Calculated properties

crystal & space group & case & experiment & method & calculated VBM–CBM gap [eV] \\
\hline
MgPb3S4 & Pm-3m & - & - & PW91 & 0.00 \\
B1 sodium hydride & - & at 3 GPa & - & PBE0@PBE & 5.75 \\
alpha-boron & R$\bar{3}$m & at 5 GPa & B (phase not stated) at ambient pressure: band gap = 1.56 eV & GGA-PBEsol & 1.20 \\
cubic perovskite cesium cadmium chloride & - & at 1.5 GPa & CsCdCl3 (P63/mmc) at ambient pressure: optical gap = 4.75 eV (optical absorption) & r²SCAN & 2.53 \\